C10H16N2O2 (P-1, #2) (at p = 1 GPa) was studied in r2SCAN+D3(BJ) (remark: doubtful), where its hole effective mass mh* harmonically averaged over directions equals 3.847 mₑ.
Within HISS, alpha-NiMoO4 (+2.4% biaxial strain in (001), no Poisson relaxation) is found to have a hole effective mass mh* harmonically averaged over directions of 1.429 mₑ and a largest local magnetic moment (spin contribution) of 1.788 Bohr magnetons. When unstrained NiMoO4 (C2/m) is measured, the ordered moment is 1.45 μB (for Ni, 1.5 K, neutron powder diffraction).